## Na4LiI5 (space group R-3m, no. 166)
SevenNet-0 (machine-learned potential) results
G_VRH: 6.58 GPa
Young's modulus (Voigt–Reuss–Hill average): 17.21 GPa
c11: 20.74 GPa
c12: 10.60 GPa
c13: 11.38 GPa
c33: 26.90 GPa

## Ga5Sb2AsTe3 (space group Pmm2, no. 25)
PET-OMAD-S (machine-learned potential) results
G_VRH: 22.34 GPa
Young's modulus (Voigt–Reuss–Hill average): 55.64 GPa
Poisson's ratio (Voigt–Reuss–Hill average): 0.245
polycrystalline longitudinal elastic wave velocity vl: 3.449 km s⁻¹
polycrystalline transverse sound velocity: 2.005 km s⁻¹
Debye temperature derived from elastic moduli: 216.8 K

## CoRu2 (space group Cmcm), on the lattice of CoNi2
MACE-MPA-0 (machine-learned potential) results
G_VRH: 279.1 GPa
Young's modulus (Voigt–Reuss–Hill average): 735.0 GPa
Poisson's ratio (Voigt–Reuss–Hill average): 0.317
polycrystalline longitudinal elastic wave velocity vl: 8.885 km s⁻¹
polycrystalline transverse sound velocity: 4.602 km s⁻¹
Debye temperature derived from elastic moduli: 690.3 K

## Pb3F4Br2 (space group P-3m1, no. 164)
SevenNet-l3i5 (machine-learned potential) results
G_VRH: 4.44 GPa
Young's modulus (Voigt–Reuss–Hill average): 11.65 GPa
c11: 39.00 GPa
c12: 12.97 GPa
c13: 3.90 GPa
c33: 6.97 GPa

## titanium oxyfluoride (space group Cmmm, no. 65), on the lattice of NbOF2
r2SCAN results
G_VRH: 62.18 GPa
Young's modulus (Voigt–Reuss–Hill average): 146.6 GPa
polycrystalline longitudinal elastic wave velocity vl: 7.755 km s⁻¹
polycrystalline transverse sound velocity: 4.852 km s⁻¹
Debye temperature derived from elastic moduli: 631.3 K

## RbLiSiF6 (space group P312, no. 149)
PET-MAD-S 1.6 (machine-learned potential) results
G_VRH: 16.71 GPa
Young's modulus (Voigt–Reuss–Hill average): 43.03 GPa
c11: 56.51 GPa
c12: 21.59 GPa
c13: 21.24 GPa
c33: 63.10 GPa

## ScBiTe (space group P4/nmm, no. 129)
HISS results
G_VRH: 27.45 GPa
Young's modulus (Voigt–Reuss–Hill average): 72.38 GPa
c11: 110.5 GPa
c12: 72.68 GPa
c13: 26.96 GPa
c33: 126.4 GPa

## FrK2AgAu2P2 (space group C2/m, no. 12)
PET-MAD-S 1.6+D3(BJ) (machine-learned potential) results
G_VRH: 11.71 GPa
Young's modulus (Voigt–Reuss–Hill average): 30.93 GPa
Poisson's ratio (Voigt–Reuss–Hill average): 0.321
polycrystalline longitudinal elastic wave velocity vl: 2.613 km s⁻¹
polycrystalline transverse sound velocity: 1.342 km s⁻¹
Debye temperature derived from elastic moduli: 148.1 K

## Ag9Zn (space group Pmmm, no. 47)
PET-MAD-S 1.6 (machine-learned potential) results
G_VRH: 24.86 GPa
Young's modulus (Voigt–Reuss–Hill average): 67.90 GPa
Poisson's ratio (Voigt–Reuss–Hill average): 0.365
polycrystalline longitudinal elastic wave velocity vl: 3.415 km s⁻¹
polycrystalline transverse sound velocity: 1.572 km s⁻¹
Debye temperature derived from elastic moduli: 204.7 K

## BeCu2PbS4 (space group I-42m)
SevenNet-0 (machine-learned potential) results
G_VRH: 18.64 GPa
Young's modulus (Voigt–Reuss–Hill average): 51.68 GPa
c11: 99.17 GPa
c12: 70.94 GPa
c13: 66.88 GPa
c33: 81.96 GPa

## BeCd2SSe2 (space group Cm, no. 8)
PET-OMat-S+D3(BJ) (machine-learned potential) results
G_VRH: 22.34 GPa
Young's modulus (Voigt–Reuss–Hill average): 59.71 GPa
Poisson's ratio (Voigt–Reuss–Hill average): 0.336
polycrystalline longitudinal elastic wave velocity vl: 4.207 km s⁻¹
polycrystalline transverse sound velocity: 2.089 km s⁻¹
Debye temperature derived from elastic moduli: 245.7 K

## Nb2PdS4 (space group C2/m, no. 12)
PET-MAD-S 1.6 (machine-learned potential) results
G_VRH: 24.30 GPa
Young's modulus (Voigt–Reuss–Hill average): 66.70 GPa
Poisson's ratio (Voigt–Reuss–Hill average): 0.373
polycrystalline longitudinal elastic wave velocity vl: 4.614 km s⁻¹
polycrystalline transverse sound velocity: 2.079 km s⁻¹
Debye temperature derived from elastic moduli: 267.6 K

## V3In (space group P4/mmm, no. 123)
MACE-MPA-0 (machine-learned potential) results
G_VRH: 51.38 GPa
Young's modulus (Voigt–Reuss–Hill average): 137.1 GPa
c11: 194.0 GPa
c12: 105.6 GPa
c13: 111.0 GPa
c33: 197.2 GPa

## Sc3CoAg2 (space group P4/mmm, no. 123)
MACE-MPA-0 (machine-learned potential) results
G_VRH: 34.50 GPa
Young's modulus (Voigt–Reuss–Hill average): 90.64 GPa
c11: 119.2 GPa
c12: 50.47 GPa
c13: 68.90 GPa
c33: 116.3 GPa

## Co2Cu4Al (space group C2/m, no. 12)
PET-OMat-S (machine-learned potential) results
G_VRH: 56.90 GPa
Young's modulus (Voigt–Reuss–Hill average): 151.1 GPa
Poisson's ratio (Voigt–Reuss–Hill average): 0.327
polycrystalline longitudinal elastic wave velocity vl: 5.248 km s⁻¹
polycrystalline transverse sound velocity: 2.658 km s⁻¹
Debye temperature derived from elastic moduli: 390.2 K

## Mn23Si6 (space group Fm-3m, no. 225), at 1.5 GPa
SevenNet-l3i5 (machine-learned potential) results
G_VRH: 78.02 GPa
Young's modulus (Voigt–Reuss–Hill average): 205.2 GPa
c11: 269.2 GPa
c12: 142.2 GPa
c44: 89.54 GPa
Poisson's ratio (Voigt–Reuss–Hill average): 0.315

## TaWV2C4 (space group C2/m), on the lattice of ZrWV2C4
PBEsol results
G_VRH: 194.2 GPa
Young's modulus (Voigt–Reuss–Hill average): 475.3 GPa
Poisson's ratio (Voigt–Reuss–Hill average): 0.223
polycrystalline longitudinal elastic wave velocity vl: 7.164 km s⁻¹
polycrystalline transverse sound velocity: 4.276 km s⁻¹
Debye temperature derived from elastic moduli: 652.8 K

## PoSe2 (space group C2/m, no. 12)
r2SCAN+D3(BJ) results
G_VRH: 16.61 GPa
Young's modulus (Voigt–Reuss–Hill average): 41.66 GPa
Poisson's ratio (Voigt–Reuss–Hill average): 0.254

## In2Ga2PSb3 (space group P-4m2, no. 115), on the lattice of In2Al2PSb3
PET-OMat-S (machine-learned potential) results
G_VRH: 25.32 GPa
Young's modulus (Voigt–Reuss–Hill average): 63.83 GPa
c11: 84.63 GPa
c12: 16.94 GPa
c13: 32.61 GPa
c33: 66.36 GPa

## PtPdHgIn (space group Pmmm, no. 47)
PET-OMAD-S (machine-learned potential) results
G_VRH: 29.22 GPa
Young's modulus (Voigt–Reuss–Hill average): 82.21 GPa
Poisson's ratio (Voigt–Reuss–Hill average): 0.407
polycrystalline longitudinal elastic wave velocity vl: 3.518 km s⁻¹
polycrystalline transverse sound velocity: 1.395 km s⁻¹
Debye temperature derived from elastic moduli: 182.8 K

## CoPt3Ni4 (space group C2/m, no. 12)
EAM (force field) results
G_VRH: 59.09 GPa
Young's modulus (Voigt–Reuss–Hill average): 161.4 GPa
Poisson's ratio (Voigt–Reuss–Hill average): 0.366
polycrystalline longitudinal elastic wave velocity vl: 4.314 km s⁻¹
polycrystalline transverse sound velocity: 1.985 km s⁻¹
Debye temperature derived from elastic moduli: 289.5 K

## silicon disulfide (space group P42/nmc, no. 137)
rVV10 results
G_VRH: 20.65 GPa
Young's modulus (Voigt–Reuss–Hill average): 52.33 GPa
c11: 172.5 GPa
c12: -5.41 GPa
c13: 12.56 GPa

## cadmium ferrite (space group Imma, no. 74)
SevenNet-l3i5 (machine-learned potential) results
G_VRH: 49.55 GPa
Young's modulus (Voigt–Reuss–Hill average): 134.8 GPa
Poisson's ratio (Voigt–Reuss–Hill average): 0.360
polycrystalline longitudinal elastic wave velocity vl: 6.381 km s⁻¹
polycrystalline transverse sound velocity: 2.984 km s⁻¹
Debye temperature derived from elastic moduli: 433.5 K

## HfRu4Ge3 (space group Pmmm, no. 47)
PET-MAD-S 1.6 (machine-learned potential) results
G_VRH: 107.6 GPa
Young's modulus (Voigt–Reuss–Hill average): 273.7 GPa
Poisson's ratio (Voigt–Reuss–Hill average): 0.272
polycrystalline longitudinal elastic wave velocity vl: 5.465 km s⁻¹
polycrystalline transverse sound velocity: 3.061 km s⁻¹
Debye temperature derived from elastic moduli: 416.3 K

## Hf4InC3 (space group P63/mmc, no. 194)
MACE-MPA-0 (machine-learned potential) results
G_VRH: 121.7 GPa
Young's modulus (Voigt–Reuss–Hill average): 299.4 GPa
c11: 382.0 GPa
c12: 110.8 GPa
c13: 90.40 GPa
c33: 326.1 GPa

## Co2HfZr2S8 (space group C2/m, no. 12)
PET-OMat-S (machine-learned potential) results
G_VRH: 45.13 GPa
Young's modulus (Voigt–Reuss–Hill average): 111.6 GPa
Poisson's ratio (Voigt–Reuss–Hill average): 0.236
polycrystalline longitudinal elastic wave velocity vl: 5.109 km s⁻¹
polycrystalline transverse sound velocity: 3.002 km s⁻¹
Debye temperature derived from elastic moduli: 372.9 K

## TlOI (space group Pmmn)
r2SCAN+D3(BJ) results
G_VRH: 13.24 GPa
Young's modulus (Voigt–Reuss–Hill average): 34.78 GPa
Poisson's ratio (Voigt–Reuss–Hill average): 0.314

## copper indium telluride (space group Pmn21, no. 31)
PBEsol results
G_VRH: 17.88 GPa
Young's modulus (Voigt–Reuss–Hill average): 47.81 GPa
relative energy E_rel (reference: I-42d structure): 46.23 meV per atom
Poisson's ratio (Voigt–Reuss–Hill average): 0.337
polycrystalline longitudinal elastic wave velocity vl: 3.465 km s⁻¹
polycrystalline transverse sound velocity: 1.718 km s⁻¹
lab value: CuInTe2 (I-42d): longitudinal speed of sound = 3.52 km/s (at room temperature, by ultrasonic pulse-echo, on a polycrystal), transverse speed of sound = 1.853 km/s (polycrystal, 295 K, ultrasonic pulse-echo); CuInTe2 (chalcopyrite, I-42d): Young's modulus = 64 GPa (ultrasound); CuInTe2 (I-42d): Poisson's ratio = 0.313

## CsKS (space group Pnma, no. 62), on the lattice of RbKS
PBEsol results
G_VRH: 11.10 GPa
Young's modulus (Voigt–Reuss–Hill average): 29.23 GPa
Poisson's ratio (Voigt–Reuss–Hill average): 0.317
polycrystalline longitudinal elastic wave velocity vl: 3.398 km s⁻¹
polycrystalline transverse sound velocity: 1.759 km s⁻¹

## Sr2Rh2Pt (space group Immm)
PET-OMat-S (machine-learned potential) results
G_VRH: 29.63 GPa
Young's modulus (Voigt–Reuss–Hill average): 78.98 GPa
Poisson's ratio (Voigt–Reuss–Hill average): 0.333
polycrystalline longitudinal elastic wave velocity vl: 3.776 km s⁻¹
polycrystalline transverse sound velocity: 1.890 km s⁻¹
Debye temperature derived from elastic moduli: 221.7 K

## CaMgOS (space group P63mc, no. 186)
MACE-MPA-0 (machine-learned potential) results
G_VRH: 35.10 GPa
Young's modulus (Voigt–Reuss–Hill average): 89.14 GPa
c11: 113.1 GPa
c12: 41.78 GPa
c13: 43.41 GPa
c33: 98.59 GPa

## ZrCo5 (space group Cmmm, no. 65)
EAM (force field) results
G_VRH: 56.11 GPa
Young's modulus (Voigt–Reuss–Hill average): 151.7 GPa
relative energy E_rel (reference: F-43m structure): -12.81 meV per atom
Poisson's ratio (Voigt–Reuss–Hill average): 0.352
polycrystalline longitudinal elastic wave velocity vl: 5.381 km s⁻¹
polycrystalline transverse sound velocity: 2.570 km s⁻¹